DFT results

HSE06 run on hexagonal lanthanum copper tin selenide La3CuSnSe7 (P63) finished: cell volume per atom = 26.5 Å³ per atom
r2SCAN run on hexagonal cuprous ferrite finished: cell volume per atom = 11.3 Å³ per atom [expt.: volume 11.42 Å³/atom (diffraction)]
r2SCAN+U+rVV10 run on orthorhombic tantalum oxyphosphate (Pnma), without spin polarization finished: cell volume per atom = 14.5 Å³ per atom [expt.: TaO(PO4) (P21/c): volume 14.08 Å³/atom (diffraction)]
r2SCAN run on rhombohedral MgTeF6 (R-3) finished: cell volume per atom = 14.3 Å³ per atom
r2SCANh run on monoclinic Cr2(PO4)(P2O7) (C2/c) finished: cell volume per atom = 11.8 Å³ per atom
r2SCAN run on Li2GeO3 (Cmc21) finished: cell volume per atom = 10.6 Å³ per atom [expt.: volume 10.66 Å³/atom (diffraction)]
r2SCAN run on orthorhombic rubidium copper vanadium sulfide RbCu2VS4 (Ama2) finished: cell volume per atom = 22.9 Å³ per atom [expt.: volume 22.71 Å³/atom (293 K, diffraction)]
r2SCAN run on orthorhombic dicesium disulfide (Immm) finished: cell volume per atom = 43.1 Å³ per atom [expt.: volume 43.97 Å³/atom (diffraction)]